Formula, Space group, experiment, Functional, Result
Na₂PdO₂, "Immm, #71", "Na2PdO2 (orthorhombic): density = 4.6 g/cm³ (X-ray density, X-ray diffraction)", r²SCAN+rVV10, density 4.87 g/cm³; cohesive energy 3.69 eV/atom
CeFeCoP2, I-4m2, -, DFT (r2SCAN), formation energy -0.94 eV per atom
palladium(II) chloride, "P4₂/nmc, #137", -, r²SCAN+rVV10, computed band gap 0.00 eV
Lu2Mn2Si2C, C2/m, -, DFT (r2SCAN), net magnetic moment 0.00 μB per atom
Rb3P7, P41, -, hybrid DFT (HSE06), computed band gap 3.08 eV
KGaGeAs2, P63mc, -, DFT (r2SCAN), formation energy -0.44 eV per atom
LiLuW₂O₈, "C2, #5", -, r²SCANh, volume 11.8 Å³ per atom
LaPdGe, "C2/m, #12", -, DFT (r2SCAN), density 7.63 g/cm³; energy above competing phases 66 meV/atom; states at Fermi level 0.59 per eV per atom
zinc cyanamide, "I4̄2d, #122", band gap = 4.32 eV (indirect gap), DFT (PBE), computed band gap 3.45 eV
Nb₆BS₃, "P6₃22, #182", -, DFT (LDA), formation energy -0.77 eV per atom
LuTeI, "R3m, #160", -, hybrid DFT (HSE06), computed band gap 2.43 eV
InGeTe₃, "R3̄, #148", -, hybrid DFT (HSE06), computed band gap 1.15 eV
ordered K₀.₅Na₀.₅Si, "C2/c, #15", -, DFT (r2SCAN), net magnetic moment 0.00 μB per atom
CoZrBr₆, "P2₁, #4", -, r²SCAN+U, volume 35.6 Å³ per atom
LaGdAu2, Fm-3m, -, DFT (r2SCAN), density 11.31 g/cm³; energy above competing phases 73 meV/atom; cohesive energy 4.52 eV/atom; states at Fermi level 0.65 per eV per atom
IrTe₂I, "P2₁/c, #14", -, r²SCAN+rVV10, formation energy -0.33 eV per atom